Calculated properties

At the r2SCANh level, BaTa₆O₁₆ in Amm2 shows a cell volume per atom of 13.0 A^3/atom.

At the r2SCAN+rVV10 level, MgNiIn4 in P4/mmm shows a cell volume per atom of 22.9 A^3/atom.

At the r²SCAN level, Y4BS3 in Pm-3m shows a cell volume per atom of 20.7 A^3/atom.

When K2SrP4O12 (I-4) is measured, the volume is 14.74 Å³/atom (296 K, diffraction). At the PBE0 level, K₂SrP₄O₁₂ in I4̄ shows a cell volume per atom of 15.3 A^3/atom.